cadmium gallium oxide (Pnma); DFT (r2SCAN); bulk elastic modulus: 202 GPa
NaPd4Cd8 (I4/mmm); DFT (r2SCAN); bulk elastic modulus: 80 GPa
Zr5Ge3 (P63/mcm); DFT (r2SCAN); bulk elastic modulus: 129 GPa
Y4AlN3 (P63/mmc); DFT (r2SCAN); bulk elastic modulus: 120 GPa
Ta4GaSi (I422); DFT (r2SCAN); bulk elastic modulus: 217 GPa
TiMo5 (C2/m); DFT (r2SCAN); bulk elastic modulus: 244 GPa
hafnium tin carbide MAX phase; r²SCAN+rVV10; bulk elastic modulus: 152 GPa [expt.: bulk modulus = 169 GPa (211 MAX phase, hexagonal, powder, 300 K, high-pressure energy-dispersive XRD in DAC)]
NaCa2IO6 (P21/c); r²SCAN+rVV10; bulk elastic modulus: 94 GPa
ThCuAs2 (P4/nmm); DFT (r2SCAN); bulk elastic modulus: 108 GPa
Cr3FeAs4 (P2/m); DFT (r2SCAN); bulk elastic modulus: 100 GPa
B2 TiTc; DFT (r2SCAN); bulk elastic modulus: 217 GPa
YSc3O6 (Ia-3); DFT (PBEsol); bulk elastic modulus: 173 GPa
Mg2CdSe3 (Cc); DFT (r2SCAN); bulk elastic modulus: 50 GPa
Zr3GeO8 (I-42m); DFT (r2SCAN); bulk elastic modulus: 219 GPa
Zr3Co (Cmcm); DFT (r2SCAN); bulk elastic modulus: 99 GPa
tetragonal sodium metaniobate (P4/mbm); DFT (r2SCAN); bulk elastic modulus: 147 GPa [expt.: NaNbO3 (Pbcm): bulk modulus = 157.5 GPa (298 K)]